DFT results

Calculations on orthorhombic FeCoNi2B2 [Fmm2] (strained +2.25% in shear between [100] and [010]) with SevenNet-l3i5 (machine-learned potential) yield an energy relative to the unstrained cell of 1.357 meV/atom and a shear stress of 2.202 GPa.
With PBEsol, we obtain for alpha-V2O5 [Pmmn] (+1% biaxial strain in the (100) plane) a mean electron mass of 2.76 electron masses.
Calculations on rhombohedral ordered Ge0.25Si0.75 [R3m] with PBEsol yield a lowest optical phonon at the zone centre (negative if imaginary) of 88.69 cm⁻¹.
With PBE, we obtain for Zr3GeO8 [I-42m] a volume of 11 Å³ per atom. As measured, it has a volume of 10.91 Å³/atom (diffraction).